Computed values

Th5CSb3 (P63/mcm, no. 193); DFT (r2SCAN); volume 27.0 Å³ per atom
MgHgZn2Se4 (I-4, no. 82); r2SCAN+rVV10; magnetic moment 0.00 μB per atom
NaAuTe (P63/mmc, no. 194); HSEsol; calculated band gap 0.00 eV
ZrTa3N6(111) surface (Ia-3, no. 206), slab: large; RPBE; adsorption energy of H by RPBE -0.307 eV
K3BiO3(100) surface (I-43m, no. 217); DFT (r2SCAN); ionization energy 3.68 eV
SrZrTeO6 (P312, no. 149); the study of doping limits (r2SCAN, against HSE06's band edges); p-type doping limit above the valence-band top 2.31 eV
CaCdW2O8 (I-4, no. 82); r2SCAN+rVV10; shear modulus 32 GPa; Young's modulus 88 GPa
Fe5(PO4)4 (P-1, no. 2); DFT (r2SCAN); density 3.82 g/cm³; energy above competing phases 24 meV/atom; cohesive energy 5.33 eV/atom
Ta5N6 (P63/mcm, no. 193); DFT-PBEsol; shear modulus 186 GPa; Young's modulus 465 GPa
Mg16TeS15 (I-43m); DFT (r2SCAN); Debye mean of the sound speeds 3.36 km/s; highest sound speed in any direction 6.68 km/s; lowest sound speed in any direction 2.24 km/s; acoustic impedance of a polycrystal 13.8 MRayl; least lattice thermal conductivity at 300 K by Cahill's model 0.75 W/(m K)
ZB InP, chromium dopant on an indium site; the study of a defect (r2SCAN, against HSE06's band edges); defect's formation energy in mid-gap, under the growth that favours it 1.52 eV
CaGa4O7(100) surface (C2/c, no. 15); DFT (r2SCAN); surface energy 1.22 J/m²
Hf3C2O (C2/m); DFT (r2SCAN); bulk modulus 231 GPa
Li2TaNbO6 (R3, no. 146), nickel interstitial; the study of a defect in HSE06 (with r2SCAN's lattice and size correction); defect's donor level by HSE06, below the conduction-band bottom 0.68 eV; defect's deepest level by HSE06, from the nearer band edge 1.47 eV
Sc2MoO6 (P321, no. 150); hybrid DFT (HSE06); calculated least direct gap 3.79 eV; calculated band gap with spin-orbit coupling 3.67 eV
Sc4Se3S(01-11) surface (P-3m1, no. 164); DFT (r2SCAN); surface energy 0.93 J/m²
CrB-type HfAl; r2SCAN+rVV10; bulk modulus 126 GPa
CuV2O6 (P-1, no. 2); DFT (r2SCAN) (remark: the magnetic order is undecided); largest atomic moment 0.65 μB; magnetisation 0.11 T; lead of parallel spins over the best other order 0.0 meV per magnetic atom; vs measured: ordered moment 0.7 μB (triclinic, for Cu, 0 K, powder neutron diffraction with NMR extrapolation)
Ba4Dy2Cu6NiO15 (Amm2); DFT (r2SCAN); formation energy -2.00 eV per atom
Ba3Ru2O9 (R-3m, no. 166); DFT (r2SCAN); mass that the first step gives off as O2 1.5 %
Fe53P (R32, no. 155); DFT (r2SCAN); largest atomic moment 3.12 μB; magnetisation 2.57 T; size of the spin polarisation at Fermi level 41 %; lead of parallel spins over the best other order 41 meV per magnetic atom
MnAl2 (I4/mmm), no spin; DFT (r2SCAN); formation energy -0.06 eV per atom
Ag16Ta15WO48(11-20) surface (R-3, no. 148); DFT (r2SCAN); surface energy 1.25 J/m²
Ti4Nb3Mo2 (P-1), (212) surface; DFT (r2SCAN); work function 4.52 eV